| formula | space group | case | functional | mean atomic volume [Å^3/atom] | lab value |
|---|---|---|---|---|---|
| wurtzite SiC | - | ε_biax = +3% in the (0001) plane | PBEsol | 10.9 | unstrained SiC (P63mc): volume 10.34 Å³/atom (diffraction) |
| C40 VSi2 | P6422 | - | PBE | 12.9 | volume 12.82 Å³/atom (diffraction) |
| ZnO | F-43m | -2% axial strain in the [001] direction | PET-MAD-S 1.6+D3(BJ) (machine-learned potential) | 11.6 | unstrained ZnO (P63mc): volume 11.90 Å³/atom (293 K, diffraction) |
| MgZn2O3 | I4/mmm | - | rigid-ion Morse (force field) | 9.2 | - |
| AlB2-type ZrB2 | P6/mmm | - | PBEsol | 10.1 | volume 10.18 Å³/atom (diffraction) |
| hcp Zn | P63/mmc | +1.2% axial strain in the [11-20] direction | rev-vdW-DF2 | 15.3 | unstrained Zn (P63/mmc): volume 15.21 Å³/atom (diffraction) |
| Hf2ZrTaN4 | I-4m2 | - | r2SCAN | 11.4 | - |
| ordered HgSe0.5Te0.5 | P-4m2 | - | Stillinger-Weber (force field) | 30.8 | - |
| bcc W | - | ε_biax = -3% in the (001) plane | PBE | 15.5 | unstrained W (Im-3m): volume 15.85 Å³/atom (diffraction) |
| NaCl-type InP | - | - | r2SCAN | 20.8 | InP (F-43m): volume 25.27 Å³/atom (diffraction) |
| sphalerite (ZnS) | - | +0.5% axial strain in the [111] direction | PBE+D3(BJ) | 19.5 | unstrained ZnS (F-43m): volume 19.84 Å³/atom (diffraction) |
| Cu3Ni | P-6m2 | - | LDA | 10.6 | - |